Simulation summary

formula  symmetry  theory  remark  result  experiment
AgZn4Te4Br  Cm  r²SCAN+rVV10  -  theoretical density 5.61 g/cm^3; signed distance to the hull of all other phases (positive above) 41 meV/atom; E_coh 2.64 eV atom⁻¹  -
HgBeGeSe4  I-4  DFT-HSE06  -  theoretical E_g 1.76 eV  -
Cl4HfTi  Pmmn, no. 59  r²SCAN+D4  -  formation energy from the elements -1.85 eV atom⁻¹  -
GeI2  R-3m, no. 166  r²SCAN+D4  -  formation energy from the elements -0.30 eV atom⁻¹  GeI2 (P-3m1): formation enthalpy = -77.83 kJ/mol, or -0.2689 eV/atom (powder, 298 K, solution calorimetry)
Cl5Sb  P63/mmc, no. 194  r²SCAN+D4  without LO-TO splitting  highest Γ-point phonon frequency 383 1/cm  -
SrNiAsH2  P63/mmc  phonons alone in r²SCAN, at 300 K  -  r2SCAN electron mean free path at room temperature 10.3 nm  -
CuRbSe  Cmcm, no. 63  r²SCAN+rVV10  -  net magnetic moment μ 0.00 Bohr magnetons per atom  -
Hf3In2RuZr3  P-62m, no. 189  r²SCAN with the coupling to phonons  -  electronic heat capacity coefficient γ_el (r2SCAN functional) 44.98 mJ/(mol K²)  -
As4Ir2Rb  I4/mmm, no. 139  a learned potential, on a structure that the potential relaxed and DFT didn't  -  volume after relaxation with a machine-learning interatomic potential instead of DFT 22.92 Å³ per atom; ΔE_f with both energy and relaxation from an ML potential instead of DFT -0.180 eV atom⁻¹; MLIP energy above competing phases (MLIP-relaxed structure, no DFT relaxation) 335 meV/atom  -
LiRuGa2  Fm-3m  DFT-PBEsol  -  ω_log 10.5 meV; clean-limit London penetration depth 39 nm; coherence length ξ of the defect-free superconductor 209 nm; Fermi-surface variation of the superconducting energy gap Δ 33 %; λ × mean-squared phonon energy 153 meV²  -
LiPd2Si2  I4/mmm, no. 139  PET-OMAD, Reuss's bound at 300 K, on a structure that the potential relaxed and DFT didn't  -  bulk modulus in the Reuss approximation at room temperature computed with a machine-learned force field 82.1 GPa  -
AlAs2In3Te3  Cm, no. 8  r²SCAN with spin-orbit coupling  -  α_R (VBM, r2SCAN) 0.91 eV Å; valley splitting at the valence band maximum (r2SCAN) 0.000 meV  -
O3SnTi  P-31m, no. 162  DFT-HSE06  -  theoretical E_g (direct) 3.35 eV  -
ThGeO4  I41/amd  DFT-r2SCAN  -  theoretical Kane energy E_P of the lowest direct interband transition 1.52 eV  -
Ba2Br2CrS2  I4/mmm, no. 139  r²SCAN+rVV10  -  electron density-of-states effective mass 1.12 mₑ; lightest principal electron mass 0.44 mₑ; m*_e along the heaviest axis 18.36 mₑ; vertical energy gap from the conduction band edge to the next band up 1.06 eV; DOS effective mass m_d* for holes 3.63 mₑ; m_h* along the lightest direction 2.01 mₑ  -
As2BK3  R-3c, no. 167  r²SCAN+rVV10  -  formation energy from the elements -0.47 eV atom⁻¹  -